Computed values

compound  symmetry  case  method  result  experiment
rock-salt SnSb  Fm-3m  -  r²SCAN+rVV10  formation energy per atom 0.0 eV atom⁻¹  -
CuMgO2  #141  -  r²SCAN+U  shear modulus G 91 GPa; modulus of elasticity 228 GPa  -
MgCoS2  Pna21  -  r²SCAN+rVV10  formation energy per atom -1.0 eV atom⁻¹  -
Ag2RuF6  P42/mnm  -  HSE  calculated band gap 2.2 eV  -
Ca3Zn2S5  #156  -  r²SCAN  formation energy per atom -1.8 eV atom⁻¹  -
NdCrOTe  #129  transition: Néel  r²SCAN fit to orders  mean-field Néel temperature T_N from energy mapping 1310 K; θCW (fit to energies of magnetic configurations) -2670 K; magnon bandwidth W from a fit to the energies of magnetic configurations 129 meV; magnon velocity from energy mapping 33.6 km s⁻¹  -
YMo4N5  #57  -  r²SCAN  formation energy per atom -0.6 eV atom⁻¹  -
MgNbO3  #161  -  r²SCAN  shear modulus G 85 GPa; modulus of elasticity 222 GPa  -
PdRu2O4  #14  -  r²SCAN  V/N 11 Å³/atom  -
nickel beryllide (NiBe)  #198  (100) facet, nonmagnetic calculation  r²SCAN  WF 4.9 eV  -
TiFe2  #139  -  r²SCAN  bulk modulus K 132 GPa  TiFe2 (P63/mmc): bulk modulus 193 GPa (powder, energy-dispersive XRD in diamond anvil cell)
Sc3GaN4  Pmn21  -  r²SCAN  formation energy per atom -1.7 eV atom⁻¹  -
copper gallium sulfide (CuGaS2)  #140  -  r²SCAN  mass density 4.62 g/cm^3; atomisation energy per atom 3.62 eV atom⁻¹  CuGaS2 (gallite, I-42d): density 4.35 g/cm³ (calculated from X-ray cell)
Fe2Rh3Si  #164  -  r²SCAN  formation energy per atom -0.4 eV atom⁻¹  -
Li2CaTi3Sb2Te3  #160  -  r²SCAN  max. atomic moment 1.25 Bohr magnetons; net magnetization 0.00 T; absolute DOS spin polarization at EF 0.00 %; FM stabilisation energy against the most favourable competing order -72 meV per magnetic atom  -
Bh-ordered CoPt  -  -  r²SCAN  formation energy per atom 0.0 eV atom⁻¹  CoPt (P4/mmm): formation enthalpy -26.8 kJ/mol (ordered)